First-principles data

Compound	Space group	Case	Theory	Result	lab value
Re₂AgNaO₈	I-4, #82	-	an optimally tuned hybrid (PBE-based)	tuned share of exact exchange at short range 41.3 %; spread of the Wannier function that it's tuned on 0.77 Å²	-
NaI₃Br₃	P1, #1	-	r2SCAN+rVV10	volume 35.0 Å³/atom	-
CaMgPb2	P4/mmm	wavelength: 633, thickness: 10	PBEsol, for the best-conducting or the mean polarisation	energy of the lowest plasmon for the best-conducting or the mean polarisation 11.69 eV	-
Na₂O₂ (disodium peroxide)	P-62m, #189	-	r2SCAN, for one domain at 0 K	size of the longitudinal piezoelectric coefficient d along c 0.0 pC/N	-
MgSbI₂	P-3m1, #164	-	rev-vdW-DF2	formation energy -0.78 eV/atom	-
CsCl-type PdLi	-	-	phonons alone in r2SCAN, at 300 K	mean free path of electrons at 300 K in r2SCAN 41.7 nm	-
RuYB₂	Pnma, #62	-	r2SCAN+rVV10, from the Fermi surface	mean plasma frequency 2.15 eV	-
KNaNb2O6	Pmc21	-	G0W0 from r2SCAN	least direct gap by G0W0 from r2SCAN 3.79 eV; excess of the least direct gap over the band gap by G0W0 from r2SCAN 0.00 eV	-
Al₂Pd₂Ba	I4/mmm, #139	-	r²SCAN	formation energy -0.67 eV/atom	-
GaPbI₅	P4/n, #85	-	r2SCAN+rVV10, averaged at 300 K	mean hole mass 0.45 mₑ	-
Al₃Pt₂La	P6/mmm, #191	-	r2SCAN+rVV10	density 9.17 g/cm³; energy above competing phases 67 meV/atom; cohesive energy 5.65 eV/atom; states at Fermi level 0.49 per eV per atom	-
TlPd₃H	Pm-3m, #221	-	r²SCAN	volume 13.7 Å³/atom	-
PaLa₂KO₆	P-3m1, #164	pH: 7	a Pourbaix diagram (r2SCAN, with tabulated energies of ions and oxides)	driving force to decompose in water at pH 7 and 1.23 V 0.31 eV per atom; share of its atoms other than O and H that dissolve or leave as gas at pH 7 and 1.23 V 50 %; volume of the solids with oxygen that it turns into at pH 7 and 1.23 V, over its own 0.5	-
ScSr₃SbSe₃	P4/mmm, #123	-	r2SCAN+rVV10	energy above competing phases 96 meV/atom	-
delta-diyttrium trisulfide	P2₁/m, #11	-	DD-r2SCANH with spin-orbit coupling	calculated band gap 2.84 eV	band gap = 2.58 eV (monoclinic)
AlSi₃As	Cc, #9	-	r2SCAN+rVV10	density 2.87 g/cm³; energy above competing phases 217 meV/atom; cohesive energy 4.28 eV/atom	-